{"compound": "K3CuC4N4", "space_group": "R3c, No. 161", "system": "Si at the C position (2-fold site), 1 in 8", "method": "r²SCAN", "unit-cell parameter a [Å]": 9.788, "lattice constant c [Å]": 17.06, "mean separation between the doped site and its nearest neighbour (NN) [Å]": 1.577, "change in cell volume per atom [%]": 3.088}
{"compound": "Rh2PtNi", "space_group": "P4/mmm, No. 123", "method": "r²SCAN", "unit-cell parameter a [Å]": 3.766, "lattice constant c [Å]": 3.808}
{"compound": "Ti3Ag3S8", "space_group": "R-3m, No. 166", "method": "r²SCAN", "unit-cell parameter a [Å]": 7.186, "lattice constant c [Å]": 18.86}
{"compound": "chalcopyrite CuInSe2", "system": "Fe at the Cu position, 25% Fe", "method": "r²SCAN", "unit-cell parameter a [Å]": 5.827, "lattice constant c [Å]": 11.70, "average distance from the dopant site to its 4 nearest neighbors [Å]": 2.440, "change in cell volume per atom [%]": 1.118}
{"compound": "PtN2", "space_group": "Pa-3", "system": "Br substituting for Pt, 1 in 8", "method": "r²SCAN", "unit-cell parameter a [Å]": 4.901, "average distance from the dopant site to its 6 nearest neighbors [Å]": 2.283, "change in cell volume per atom [%]": 4.579}
{"compound": "Y6CoSn2", "space_group": "P31m, No. 157", "system": "Al at the Sn position, 1 in 6", "method": "r²SCAN", "unit-cell parameter a [Å]": 8.501, "lattice constant c [Å]": 3.888, "average distance from the dopant site to its 9 nearest neighbors [Å]": 3.268, "change in cell volume per atom [%]": -0.631}
{"compound": "Mg3Cd3Hg9P2Te13", "space_group": "Cm, No. 8", "system": "close pair", "method": "r²SCAN", "unit-cell parameter a [Å]": 7.907, "lattice constant b [Å]": 13.72, "lattice constant c [Å]": 18.64, "closest separation of the P atom pair [Å]": 4.263}
{"compound": "Au5Ag4In6", "space_group": "Cm", "system": "Zn substituting for Ag (site 3 of 4), 1 in 12", "method": "PBEsol", "unit-cell parameter a [Å]": 7.740, "lattice constant b [Å]": 4.464, "lattice constant c [Å]": 19.11, "average distance from the dopant site to its 10 nearest neighbors [Å]": 2.990, "change in cell volume per atom [%]": -0.444}
{"compound": "Y6ScInN8", "space_group": "P2/m, No. 10", "system": "P at the N position (site 3 of 4), 1 in 16", "method": "r²SCAN", "unit-cell parameter a [Å]": 6.018, "lattice constant b [Å]": 3.454, "lattice constant c [Å]": 11.34, "average distance from the dopant site to its 6 nearest neighbors [Å]": 2.568, "change in cell volume per atom [%]": 3.778}
{"compound": "BaAg2GeSe4", "space_group": "I222", "method": "r²SCAN", "unit-cell parameter a [Å]": 7.045, "lattice constant b [Å]": 7.388, "lattice constant c [Å]": 8.337, "measured": "a = 7.058, b = 7.263, c = 8.263 Å (on the paper's own axes)"}
{"compound": "CaY3Bi4", "space_group": "P2/c, No. 13", "method": "r²SCAN", "unit-cell parameter a [Å]": 7.805, "lattice constant b [Å]": 9.007, "lattice constant c [Å]": 7.774, "calculated density [g/cm³]": 7.368, "average nearest-neighbor distance [Å]": 3.154, "angle between the a and c axes of the conventional cell [deg]": 109.5}
{"compound": "cubic TiS2", "space_group": "Fd-3m, No. 227", "method": "r²SCAN", "unit-cell parameter a [Å]": 9.815}
{"compound": "WIr2Rh", "space_group": "Amm2, No. 38", "method": "r²SCAN", "unit-cell parameter a [Å]": 4.380, "lattice constant b [Å]": 5.489, "lattice constant c [Å]": 9.522}
{"compound": "Ca4Ag3Bi8", "space_group": "P-4m2, No. 115", "method": "PBEsol", "unit-cell parameter a [Å]": 4.636, "lattice constant c [Å]": 19.04}
{"compound": "PtPd4Cu3", "space_group": "Pmma", "method": "r²SCAN", "unit-cell parameter a [Å]": 8.851, "lattice constant b [Å]": 5.385, "lattice constant c [Å]": 4.638}
{"compound": "BiP", "space_group": "P2/m, No. 10", "method": "r²SCAN", "unit-cell parameter a [Å]": 4.460, "lattice constant b [Å]": 3.983, "lattice constant c [Å]": 6.515}
{"compound": "Heusler FeCo2Ge", "space_group": "Fm-3m, No. 225", "system": "Mo at the Fe position, 1 in 8", "method": "r²SCAN", "unit-cell parameter a [Å]": 5.727, "average distance from the dopant site to its 8 nearest neighbors [Å]": 2.535, "change in cell volume per atom [%]": 1.291}
{"compound": "chalcopyrite AgGaS2", "method": "PBEsol", "unit-cell parameter a [Å]": 5.652, "lattice constant c [Å]": 10.48, "measured": "a = 5.763, c = 10.313 Å (chalcopyrite, single crystal, 298 K, single-crystal x-ray diffraction)"}
{"compound": "Co5Al4Ge", "space_group": "P4/mmm, No. 123", "system": "Ni at the Co position (site 2 of 3), 1 in 20", "method": "PBEsol", "unit-cell parameter a [Å]": 2.836, "lattice constant c [Å]": 14.16, "average distance from the dopant site to its 8 nearest neighbors [Å]": 2.462, "change in cell volume per atom [%]": 0.276}
{"compound": "Pd7Cu", "space_group": "Fm-3m", "system": "Zn substituting for Cu, 1 in 4", "method": "PBEsol", "unit-cell parameter a [Å]": 7.697, "average distance from the dopant site to its 12 nearest neighbors [Å]": 2.727, "change in cell volume per atom [%]": 0.270}
{"compound": "Na2LiRhCl6", "space_group": "R3, No. 146", "method": "r²SCAN", "unit-cell parameter a [Å]": 6.436, "lattice constant c [Å]": 19.78}
{"compound": "ScAs3S6", "space_group": "P21/m, No. 11", "method": "r2SCAN+D3(BJ)", "unit-cell parameter a [Å]": 10.90, "lattice constant b [Å]": 3.527, "lattice constant c [Å]": 11.37}
{"compound": "Y2Ni4AlSi3", "space_group": "P-4m2, No. 115", "method": "r²SCAN", "unit-cell parameter a [Å]": 3.939, "lattice constant c [Å]": 9.651}
{"compound": "IrAsTe", "space_group": "P21/c", "method": "r²SCAN", "unit-cell parameter a [Å]": 6.434, "lattice constant b [Å]": 6.204, "lattice constant c [Å]": 6.415}
{"compound": "Hf4C3Sb", "space_group": "P63/mmc, No. 194", "method": "r²SCAN", "unit-cell parameter a [Å]": 3.344, "lattice constant c [Å]": 24.54}
{"compound": "RbSO2H", "space_group": "C2/m, No. 12", "method": "r²SCAN", "unit-cell parameter a [Å]": 10.31, "lattice constant b [Å]": 5.942, "lattice constant c [Å]": 11.88}
{"compound": "Zr4FeAg", "space_group": "P4/mcc", "method": "r²SCAN", "unit-cell parameter a [Å]": 6.545, "lattice constant c [Å]": 5.637, "calculated density [g/cm³]": 7.269, "average nearest-neighbor distance [Å]": 2.687, "shortest nearest-neighbor distance [Å]": 2.660}
{"compound": "CoNi6Cu", "space_group": "P4/mmm, No. 123", "system": "Pd at the Ni position (next to 4 Co and 8 Ni), 1 in 24", "method": "r²SCAN", "unit-cell parameter a [Å]": 3.512, "lattice constant c [Å]": 7.006, "average distance from the dopant site to its 12 nearest neighbors [Å]": 2.519, "change in cell volume per atom [%]": 1.528}
{"compound": "La2Cu3AuAs4", "space_group": "P-4m2, No. 115", "method": "PBEsol", "unit-cell parameter a [Å]": 4.382, "lattice constant c [Å]": 9.706}
{"compound": "FePd2Zn", "system": "(110) film, about 8 Å thick", "method": "PBEsol", "unit-cell parameter a [Å]": 3.914, "lattice constant b [Å]": 7.037, "average nearest-neighbor distance [Å]": 2.560, "out-of-plane distance between the outermost atoms [Å]": 6.152}
{"compound": "InBi", "space_group": "P4/nmm, No. 129", "system": "Al at the In position, 1 in 16", "method": "PBEsol", "unit-cell parameter a [Å]": 4.888, "lattice constant c [Å]": 4.870, "average distance from the dopant site to its 12 nearest neighbors [Å]": 3.412, "change in cell volume per atom [%]": -0.602}
{"compound": "HfTaSe2Te2", "space_group": "P-1", "method": "r2SCAN+D3(BJ)", "unit-cell parameter a [Å]": 3.708, "lattice constant b [Å]": 6.440, "lattice constant c [Å]": 13.62}